PBEsol gives Al₃CuAg (P3m1) a bulk resistivity × MFP, basal plane of 12.68 10⁻¹⁶ Ω m², a ρλ along the c-axis of 13.47 10⁻¹⁶ Ω m², a Poisson's ratio (Voigt–Reuss–Hill average) of 0.367, an aggregate compressional wave velocity VP of 5.178 km/s, an isotropic aggregate VS of 2.372 km/s and a Debye temperature derived from elastic moduli of 315.9 K.

r²SCAN gives Al₂GaPAs₂ (Cm) (remark: doubtful) an effective mass of electrons of 0.33 m_e.

HSE06@PBE predicts that cubic perovskite caesium cadmium chloride has a calculated minimum vertical band gap of 3.611 eV. Measurements on CsCdCl3 (P63/mmc) find an optical gap of 4.75 eV (optical absorption).

GW (G0W0 from PBE) predicts that rock-salt calcium telluride (-3% biaxial strain in the (111) plane, other dimensions held) has a calculated band-gap energy of 2.41 eV. Measurements on unstrained CaTe (Fm-3m) find an optical gap of 4.1 eV.

CHGNet 0.3.0 (machine-learned potential) gives MoSi2-type AlAu2 (I4/mmm) (remark: doubtful: it relaxed to a cell whose proportions differ from the given one's by over 8%) an elastic stiffness constant C44 of 8.62 GPa and a Poisson's ratio (Voigt–Reuss–Hill average) of 0.479.

PBEsol predicts that wurtzite beryllia (P6₃mc) (at 20 GPa) has an a-axis lattice constant of 2.625 Å, a lattice constant c of 4.263 Å, a mass density of 3.266 g/cm³, a mean distance to the closest neighbouring atom of 1.603 Å, a shortest Be nearest-neighbour distance of 1.603 Å and a distance from beryllium to the furthest atom in its first coordination sphere of 1.609 Å. Experimentally, BeO (P63mc) at ambient pressure has a density of 3000 kg/m³ (300 K). Experimentally, BeO (wurtzite, P63mc) at ambient pressure has a = 2.69, c = 4.39 Å (293 K).

PBEsol gives D022 tantalum trialuminide (-2.4% biaxial strain in the (110) plane) a minimum optical phonon frequency ω_min at the Γ point (imaginary modes negative) of 174.5 cm^-1.

PBE gives MoTaW2 (P4/mmm) an elastic stiffness constant C13 of 170.3 GPa, an elastic stiffness constant C33 of 451.7 GPa, an elastic stiffness constant C44 of 107.7 GPa, a Poisson's ratio (Voigt–Reuss–Hill average) of 0.305, an aggregate compressional wave velocity VP of 5.103 km/s and an isotropic aggregate VS of 2.704 km/s.